Calculations on Al incorporated on the Cd sublattice in rhombohedral Cd1 Mg1 Te2 in R3m (1 in every 7 substituted) with WC yield a calculated widest gap near the Fermi level of 1.211 eV and a calculated gap between filled and empty levels of 0.000 eV.
With PBEsol, we obtain for a neutral Ga-on-In antisite (site 2 of 2) in Sc2In2GaN5 in R3m (30-atom cell) a calculated widest gap near the Fermi level of 0.918 eV and a calculated gap between filled and empty levels of 0.918 eV.
Calculations on a 2D slab of Hg6 O7 Si2 with HSE06@PBE yield a calculated widest gap near the Fermi level of 3.510 eV and a calculated gap between filled and empty levels of 3.510 eV.
With PBEsol, we obtain for a neutral P vacancy (site 1 of 2) in orthorhombic As1 In4 P3 in Amm2 (32-atom host supercell) a calculated widest gap near the Fermi level of 0.286 eV and a calculated gap between filled and empty levels of 0.000 eV.
With LAK, we obtain for neutral antisite Ta on the Nb sublattice (site 2 of 2) in orthorhombic Bi1 Nb2 O10 Ta1 in Amm2 (28-atom host supercell) a calculated widest gap near the Fermi level of 1.594 eV and a calculated gap between filled and empty levels of 1.594 eV.
Calculations on Ga5AlP5As in Pm with LDA yield a calculated widest gap near the Fermi level of 1.257 eV and a calculated gap between filled and empty levels of 1.257 eV.
Calculations on Mg incorporated on the Ga sublattice in cubic Al3 Ga1 N4 in Pm-3m (1 in every 4 substituted) with LDA yield a calculated widest gap near the Fermi level of 2.962 eV and a calculated gap between filled and empty levels of 0.000 eV. In experiments on Al3 Ga1 N4 (alloy, P63mc), the band gap is 5.2 eV (film, doped, 295 K, photoluminescence).
Calculations on a neutral O vacancy (site 5 of 6) in orthorhombic Hf3 O8 Zr1 in Amm2 (24-atom host supercell) with HSE06@PBE yield a calculated widest gap near the Fermi level of 3.669 eV and a calculated gap between filled and empty levels of 2.245 eV.